Simulation summary

When AgReS4 (Fd-3m) is calculated with PBE0@PBE, the calculated direct band gap is 2.701 eV.
When Ga2AlN3 (C2/m) is calculated with r²SCAN, the calculated direct band gap is 1.505 eV. As measured, Ga2AlN3 (alloy, P63mc) has a band gap of 4.09 eV (film, photoluminescence peak).